Fr8ZrTiTe8 (space group Amm2) | PET-MAD-S 1.6 (machine-learned potential) | volume: 52.4 Å^3/atom
AsO2 (space group Pmna), at 3 GPa | r2SCAN+D3(BJ) | volume: 12.4 Å^3/atom [experimental value: AsO2 (Pnma) at ambient pressure: volume 13.63 Å³/atom (diffraction)]
TiNbCo2Cu (space group Ama2) | DFT-r2SCAN | volume: 13.4 Å^3/atom
GeSn8C (space group R3m) | DFT-r2SCAN | volume: 30.2 Å^3/atom
NaFe2Sb2 (space group I4/mmm, tetragonal), +1.6% uniaxial strain along [100] | DFT-PBEsol | volume: 20.5 Å^3/atom
Nb2CoAl4 (space group Cm, monoclinic) | DFT-r2SCAN | volume: 15.4 Å^3/atom
AgCu2Al4 (space group R-3m, rhombohedral), at 2 GPa | PET-OMAD-S (machine-learned potential) | volume: 14.4 Å^3/atom
Ag4NpO5 (space group I4/m) | BEEF-vdW | volume: 15.5 Å^3/atom
Y3Co2In4 (space group P-6, hexagonal) | r2SCAN+rVV10 | volume: 21.1 Å^3/atom
L12 HfIr3, at 2 GPa | DFT-HSE06 | volume: 15.1 Å^3/atom [experimental value: HfIr3 (Pm-3m) at ambient pressure: volume 15.23 Å³/atom (diffraction)]
Sc4PdAg2Ga (space group R-3m, rhombohedral) | DFT-r2SCAN | volume: 19.1 Å^3/atom
Mo5Ni2 (space group C2/m, monoclinic) | DFT-PBEsol | volume: 14.1 Å^3/atom
PbBiPO6 (space group P312, trigonal) | DFT-HSE06 | volume: 13.6 Å^3/atom
bromine pentafluoride (space group Cmc21, orthorhombic) | r2SCAN+D3(BJ) (remark: doubtful: two programs disagree under rev-vdW-DF2) | volume: 14.3 Å^3/atom
InGaZnO4 (space group R3m), +1% biaxial strain in the (10-10) plane | DFT-r2SCAN | volume: 11.8 Å^3/atom
lanthanum chloride (space group P63/mmc, hexagonal) | DFT-PBEsol | volume: 23.5 Å^3/atom
W4Ni (space group I4/m, tetragonal) | MACE-MPA-0 (machine-learned potential) | volume: 15.2 Å^3/atom
Cr7Sn (space group I4/mmm) | SevenNet-0 (machine-learned potential) (remark: doubtful: it relaxed to a cell whose proportions differ from the given one's by over 8%) | volume: 12.9 Å^3/atom
C8H14O6S2 (space group P-1, triclinic) | HSE06+D3 | volume: 9.1 Å^3/atom [experimental value: volume 9.25 Å³/atom (120 K, diffraction)]
Sr6Ga2O (space group Fm-3m) | DFT-PBEsol | volume: 31.0 Å^3/atom
Ti6IrPd (space group Pm-3, cubic) | DFT-PBEsol | volume: 15.4 Å^3/atom
monoclinic yttrium niobate | DFT-PBEsol | volume: 12.1 Å^3/atom [experimental value: volume 12.22 Å³/atom (diffraction)]
C2F3N (space group P21/c), at 1.5 GPa | r2SCAN+D3(BJ)+SOC | volume: 12.6 Å^3/atom
Ti2Ni (space group I4/mcm, tetragonal) | MS-B86bl | volume: 14.8 Å^3/atom [experimental value: Ti2Ni (Fd-3m): volume 14.94 Å³/atom (diffraction)]